Calculated properties

potassium chromite [P6_3/mmc] by r2SCAN+U → total magnetic moment per atom 0.00 μB/atom
MnSc2O4 [Fd-3m] by r2SCAN → total magnetic moment per atom 0.00 μB/atom
Sr6ScGa(BO3)6 [R-3] by r2SCAN → total magnetic moment per atom 0.00 μB/atom
Co5Au3 [Cmmm] by r2SCAN → total magnetic moment per atom 1.24 μB/atom
Li9AgCd2 [P-3m1] by r2SCAN+rVV10 → total magnetic moment per atom 0.00 μB/atom
Rb2TeSe4 [C2/m] by r2SCAN+rVV10 → total magnetic moment per atom 0.00 μB/atom
MgNi3C [Pm-3m] by r2SCAN (remark: the magnetic order is undecided) → total magnetic moment per atom 0.11 μB/atom
FeNi2 [Immm] by r2SCAN → total magnetic moment per atom 1.41 μB/atom; vs lab value: FeNi2 (alloy, Fm-3m): saturation moment per atom = 1.444 μB (2 K, SQUID)